Simulation summary

We ran DFT-PBEsol on fluorite cadmium(II) fluoride and found that its volume is 13 Å³/atom. As measured, CdF2 (Fm-3m) has a volume of 13.03 Å³/atom (diffraction).

We ran PBE+D3(BJ) on indium(III) nitride (-0.75% isotropic strain within the (0001) plane) and found that its volume is 16 Å³/atom. As measured, unstrained InN (P63mc) has a volume of 15.39 Å³/atom (diffraction).

We ran EAM (force field) on monoclinic NiPd (space group C2/m, no. 12) and found that its volume is 13 Å³/atom.

When NiAs-type TiTe (space group P63/mmc) is calculated with DFT-PBE, the volume is 21 Å³/atom. In experiments on TiTe (P63/mmc), the volume is 20.34 Å³/atom (diffraction).